DFT results

According to r2SCAN, ZrReGe [P-62m] has a net magnetic moment of 0.0 μB per atom.

At the r²SCAN+rVV10 level, the (100) surface of Au2InGa2Sn [P-4m2] shows a surface energy of 0.8 J/m².

At the r2SCAN level, La2ScAlO6 [R-3] (remark: without LO-TO splitting) shows a highest zone-center phonon frequency of 731 cm⁻¹.

At the r2SCAN level, TiReCoSi [F-43m] shows a volume of 13 Å³ per atom.

At the r²SCAN+rVV10 level, K3Al2As3 [F-43m] shows a formation energy of -0.4 eV per atom.

According to r2SCAN, PaIr3Be [Pm-3m] has a formation energy of -0.6 eV per atom.

At the r2SCAN level, Fe4CoSi5 [R-3m] (remark: the magnetic order is undecided) shows a net magnetic moment of 0.1 μB per atom.

According to r²SCAN+rVV10, CaHI [P4/nmm] has a volume of 23 Å³ per atom. In the lab, CaHI (P4/nmm) shows a volume of 24.70 Å³/atom (diffraction).

According to r2SCAN, LiMgAlO3 [C2/m] has a hole self-trapping energy of 0.83 eV and a depth of the self-trapped hole's level of 2.54 eV.

According to r²SCAN+rVV10, the (111) surface of B2 ScPt [Pm-3m] has a surface energy of 1.7 J/m².

At the r²SCAN+rVV10 level, CdAl2Se4 [I-42m] shows a calculated band gap of 2.3 eV. Measurements on CdAl2Se4 (I-4) find a band gap of 3.08 eV (13 K, optical energy gap).

According to HSE06+D3, KLiZnO2 [C2/m] has a calculated band gap of 4.0 eV.

At the DFT code (PBEsol) level, Si: silicon with 2 N and 1 H added, in charge state +1, structure e8785a shows an energy from the start of 1.44 eV.

According to PBE, B33 HfPt has a formation energy of -1.1 eV per atom. Experiment gives HfPt (Cmcm) a formation enthalpy of -226 kJ/mol (experimental value quoted from Gachon et al.).

At the DFT code (PBE) level, Au on Pt(111) shows a lowest exchange energy with the second layer of 0.21 eV, a height of OH above the scaling line of 0.13 eV, an overpotential of oxygen reduction of 0.723 V and a dissolution potential of 1.58 V.

At the r2SCAN level, interstitial H in Nd3Sc4Mg13 [P4mm] (remark: 4f moments left out) shows a binding energy of one added H atom of 1.15 eV, a volume that one added H atom takes up of 0.6 Å³ and a change of the cell's net moment with one H atom added of -0.35 μB.

At the r²SCAN+rVV10 level, pyrite-type NiSe2 [Pa-3] shows a density of 6.69 g/cm³, an energy above competing phases of -42 meV/atom, a cohesive energy of 3.78 eV/atom and a states at Fermi level of 0.18 per eV per atom. When it is measured, the density is 6.7948 g/cm³ (300 K).

At the r2SCAN level, Ba2CdAs2 [Ibam] shows a density of 5.42 g/cm³, an energy above competing phases of 37 meV/atom and a cohesive energy of 3.30 eV/atom.

At the PBE level, Lu2O2(SO4) [I-42m] shows a net magnetic moment of 0.0 μB per atom.

At the Quantum ESPRESSO (PBE, charged gate) level, H|Si4|CH3 at −2.5% strain with 13×10¹² electrons per cm² shows a Stark shift of the gap of -45 meV, a gate voltage of 1.97 V and a capacitance-equivalent thickness of 1.71 nm.

According to PBE, AcO [Fm-3m] has a formation energy of -2.6 eV per atom.

According to r2SCAN, RbSmO2 [R-3m] has a volume of 18 Å³ per atom. In experiments on it, the volume is 18.23 Å³/atom (diffraction).

At the r²SCAN+rVV10 level, YBiCl6 [Fdd2] shows a calculated band gap of 4.6 eV.

According to r2SCAN, LuMg3 [P4/nmm] has a density of 4.27 g/cm³, an energy above competing phases of 12 meV/atom, a cohesive energy of 2.39 eV/atom and a states at Fermi level of 0.36 per eV per atom.

At the PBE+D3 level, LaZrTaO6 [P312] shows a density of 6.51 g/cm³.

According to HSE06+D3, B4TeSe3 [Pm] has a calculated least direct gap of 2.47 eV and a density of 5.08 g/cm³.

At the r²SCAN+rVV10 level, KHf2N3 [P-3m1] shows a net magnetic moment of 0.0 μB per atom.

According to r2SCAN, CsLiH2 [Pmna] has a density of 1.87 g/cm³ and a cohesive energy of 2.04 eV/atom.

According to r2SCAN, a He interstitial defect in Y2Ti5N8 [P-1] has a binding energy of one added He atom of -0.69 eV, a volume that one added He atom takes up of 2.4 Å³ and a change of the cell's net moment with one He atom added of 0.00 μB.

At the DFT code (PBE) level, Os(0001)-supported Pt3In with an intermediate rhenium layer (strain +2%, temperature 50 °C) shows a d-band centre of -2.82 eV, a lowest exchange energy with the second layer of 1.85 eV, a CO adsorption energy of -1.12 eV, a M-CO stretch of atop CO of 440 cm⁻¹ and a C-O stretch of atop CO of 2044 cm⁻¹.

According to RPBE, the (10-10) surface of SrNi3Zn2 [P6/mmm] has an adsorption energy of N by RPBE of -0.55 eV.

At the r²SCAN+rVV10 level, TlSn2I5 [I4/mcm] shows a net magnetic moment of 0.0 μB per atom.